When θ-copper dialuminide is calculated with r²SCAN, the length of lattice vector a is 5.997 angstrom and the unit-cell parameter c is 4.805 angstrom. In experiments on CuAl2 (I4/mcm), a = 6.06, c = 4.87 Å (θ).

When tetragonal CsAuI3 perovskite is calculated with LAK, the length of lattice vector a is 8.525 angstrom and the unit-cell parameter c is 12.379 angstrom. When it is measured, a = 8.284, c = 12.092 Å (tetragonal distorted perovskite, powder X-ray diffraction).

When rock-salt NaBr (Fm-3m) is calculated with r²SCAN, the length of lattice vector a is 5.950 angstrom. In experiments on it, a = 5.97 Å.

We ran PBEsol on FeB-type thorium monosilicide and found that its length of lattice vector a is 7.902 angstrom, its cell parameter along the b axis is 4.077 angstrom and its unit-cell parameter c is 5.840 angstrom. Experiment gives it a = 7.88, b = 4.15, c = 5.89 Å (diffraction, on the paper's own axes).